Simulation summary

Formula	Symmetry	Case	observed	Functional	Remark	Theoretical band gap [eV]
AsBr₃I₂Sn₄	C2/m, no. 12	-	-	DFT-PBEsol	-	0.20
K₂Na₂SSe	P4mm, no. 99	-	-	AK13	-	5.70
BeCdGe₂P₄	I4̄, no. 82	-	-	DFT-PBEsol	-	0.89
HfN₂Ru	Pmma, no. 51	-	-	r2SCAN+SOC	-	0.00
Re3SnGe2	P6/mmm	on the lattice of Mn3SnGe2	-	vdW-DF-C09	-	0.00
AsGe₂Hg₂N₃	C2, no. 5	-	-	DFT (LDA)	-	0.00
AsNOTh₂	P3m1, no. 156	biaxially strained by +0.5% in the (0001) plane	-	LDA (VWN)	-	0.82
Al₅As₄In₂P₃	R3m, no. 160	-3% uniaxial deformation along [0001]	-	hybrid DFT (HSE06)	-	1.87
AsCaCu	P6₃/mmc, no. 194	-	-	AM05	doubtful: the gap is so narrow that the bands may be crossed or inverted	0.04
fergusonite LaNbO4	C2/c	+2.4% biaxial strain in the (001) plane	LaNbO4 (C2/c): optical gap 4.35 eV (from a fit that allows for excitons, at an unstated temperature, by diffuse reflectance, on a powder)	hybrid DFT (HSE06)	-	5.76
C₂InNb₄Se	P6̄m2, no. 187	-	-	DFT (LDA)	-	0.00
C₃In₂N₆	C2/m, no. 12	+3% strain along the [100] axis, no transverse cell relaxation	-	hybrid DFT (HSE06)	-	2.17